Computed values

When cubic Na3AuTe2 (sodium gold telluride) [I4_132] is calculated with MACE-MPA-0 (machine-learned potential), the volume is 31 Å³/atom.
We ran hybrid DFT (HSE06) on Pd2CdAuZn [Cmcm] and found that its energy of formation is -0.5 eV/atom.
We ran DFT (r2SCAN) on LiMgFeO3 [Imm2] and found that its lattice constant a is 2.955 Å, its lattice constant b is 4.076 Å, its lattice constant c is 8.922 Å, its density is 4.176 g/cm³, its mean distance to the nearest neighbour is 2.035 Å and its shortest distance from O to its first shell of neighbours is 2.023 Å.
We ran DFT (r2SCAN) on orthorhombic Cd3SnF2 (cadmium tin fluoride) [Cmcm] (under 1 GPa pressure) and found that its density of states within about 0.4 eV of the Fermi level is 0.164 states/eV per atom.
When tetragonal copper peroxide [I4_1/amd] is calculated with r²SCAN+D3(BJ), the computed band gap is 0.0 eV.
When monoclinic Na3Mn2BiO6 (sodium manganese bismuth oxide) [C2] ((001)-plane biaxial strain: +1.5%) is calculated with DFT (r2SCAN), the net moment is 0.0 μB/atom.
We ran DFT-LDA on tetragonal TiCr2Ag9 intermetallic [P4/mmm] and found that its density of states within about 0.4 eV of the Fermi level is 0.603 states/eV per atom, its spin polarisation near the Fermi level is 20.16 % and its largest spin moment on one atom is 3.974 μB.
We ran hybrid DFT (HSE06) on cubic calcium fluoride [Fm-3m] ((110)-plane biaxial strain: +3%) and found that its computed smallest direct gap is 9.282 eV, its hole mass (harmonic mean over directions) is 1.965 m_e, its energy relative to the unstrained cell is 10.31 meV/atom and its mean in-plane stress, positive in tension is 3.868 GPa. In experiments on unstrained CaF2 (Fm-3m), the smallest direct gap is 12.1 eV (far-UV reflectance).
We ran DFT (PBEsol) on trigonal As1 In4 N1 Sb2 [P3m1] and found that its energy of formation is 0.2 eV/atom.
When tetragonal CaNi2Sb2 (calcium nickel antimonide) [I4/mmm] is calculated with PET-OMat-S (machine-learned potential), the volume is 21 Å³/atom.
When monoclinic ordered Al0.5Ga0.5Te [Cm] is calculated with GLLB-SC, the computed band gap is 1.5 eV.
We ran WC on cubic Mn2CoMg intermetallic [F-43m] (remark: doubtful) and found that its net moment is 0.3 μB/atom.
We ran DFT (r2SCAN) on rhombohedral Tl4MnSnF12 (thallium manganese tin fluoride) [R-3m] ((0001)-plane biaxial strain: +1%) and found that its computed band gap is 2.9 eV.
When monoclinic C5 Fe1 O5 [C2/c] (under 3 GPa pressure) is calculated with DD-r²SCANH, the computed band gap is 6.3 eV.
We ran HSEsol on tetragonal KCuIn2Se4 (potassium copper indium selenide) [I-42m] and found that its computed smallest direct gap is 0.683 eV.
We ran GAM on HgCd3S4 [R3m] and found that its mean electron mass is 0.11 m_e.
When tetragonal carbon dioxide [P4_2/mnm] is calculated with DFT-LDA (remark: without LO-TO splitting), the top optical phonon is 2390 cm-1. In experiments on CO2 (alpha-CO2 (cubic), Pa-3), the highest zone-centre phonon is 2344 cm⁻¹ (film, 65 K, infrared transmission spectroscopy).
We ran DFT-LDA on rhombohedral Zn2AlBiO6 (zinc aluminum bismuth oxide) [R3] and found that its volume is 11 Å³/atom.
We ran hybrid DFT (HSE06) on VCu [Pm-3m] (on the lattice of VRu) and found that its density of states within about 0.2 eV of the Fermi level is 0.395 states/eV per atom, its mean Fermi velocity is 2.298 10⁵ m/s, its shear modulus (Hill average) is 41.47 GPa, its Young's modulus (Hill average) is 113.9 GPa, its elastic constant C11 is 167.3 GPa and its elastic constant C12 is 141.1 GPa.
We ran DFT-LDA on VTi3S4Te4 [P3m1] (on the lattice of VSn3S4Te4) and found that its largest spin moment on one atom is 1.440 μB.
We ran hybrid DFT (HSE06) on cubic ScPtCuAl intermetallic [F-43m] and found that its density of states within about 0.2 eV of the Fermi level is 0.381 states/eV per atom, its mean Fermi velocity is 6.883 10⁵ m/s, its shear modulus (Hill average) is 39.16 GPa, its Young's modulus (Hill average) is 107.4 GPa, its elastic constant C11 is 175.8 GPa and its elastic constant C12 is 120.5 GPa.
When wurtzite magnesium telluride (shear strain of +3.6% between the [1-100] and [11-20] directions) is calculated with DFT (PBEsol), the hole mass (harmonic mean over directions) is 0.527 m_e, the energy relative to the unstrained cell is 1.465 meV/atom and the shear stress is 0.390 GPa.
We ran DFT (r2SCAN) on orthorhombic LiNi2 intermetallic [Pnma] (at the lattice parameters of MgNi2) and found that its bulk modulus is 53 GPa.
When orthorhombic As1 B5 P2 Sb2 [Imm2] is calculated with hybrid DFT (HSE06), the computed band gap is 1.2 eV.
When triclinic C4H10Se [P1] is calculated with DFT-LDA, the mean electron mass is 1.44 m_e.
We ran DFT (r2SCAN) on tetragonal InIrLi2 intermetallic [I4/mmm] and found that its energy of formation is -0.3 eV/atom.
We ran hybrid DFT (HSE06) on orthorhombic Na2 Se3 Si1 [Cmc2_1] ((001)-plane biaxial strain: -1%) and found that its computed smallest direct gap is 3.445 eV, its hole mass (harmonic mean over directions) is 1.007 m_e, its energy relative to the unstrained cell is 1.251 meV/atom and its mean in-plane stress, positive in tension is -0.575 GPa.
We ran DFT (PBEsol) on tetragonal PbHgZnTe3 (lead mercury zinc telluride) [I4mm] (under 2 GPa pressure) and found that its density of states within about 0.2 eV of the Fermi level is 0.454 states/eV per atom.
We ran DFT (PBEsol) on Sr2NiPtO6 [P-3m1] (remark: without LO-TO splitting) and found that its top optical phonon is 644 cm-1.
We ran PET-OMat-S (machine-learned potential) on monoclinic Pb3 Se2 Sn2 Te3 [C2/m] and found that its shear modulus (Hill average) is 19.31 GPa, its Young's modulus (Hill average) is 50.07 GPa, its Poisson's ratio (Hill average) is 0.297, its longitudinal speed of sound in a polycrystal is 3.043 km/s, its transverse speed of sound in a polycrystal is 1.636 km/s and its elastic Debye temperature is 170.9 K.
We ran B1WC on monoclinic mercurous azide [P2_1/c] (under 2 GPa pressure) and found that its computed smallest direct gap is 3.343 eV.
When tetragonal NiCu4Ag4 intermetallic [I4/mmm] is calculated with PET-OMat-S (machine-learned potential), the volume is 14 Å³/atom.